PBEsol predicts that orthorhombic inverse perovskite Sr3SiO has a volume of 25 Å³/atom. In the lab, it shows a volume of 25.54 Å³/atom (diffraction).

r2SCAN gives a Sn_Al center in HfAlC2 (P4/mmm, No. 123) (1 in 8) a density of states within about 0.4 eV of the Fermi level of 0.487 states/eV per atom.

HSE06 gives KVN2 (I4_1/amd, No. 141) a calculated band gap of 1.3 eV.

LDA gives a F_O center (next to 3 Cd and 1 Cu) in CuCdZn2O4 (P3m1, No. 156) (25% F) a density of states within about 0.4 eV of the Fermi level of 0.246 states/eV per atom, a net spin moment of the cell of 0.000 μB and a largest spin moment on one atom of 0.000 μB.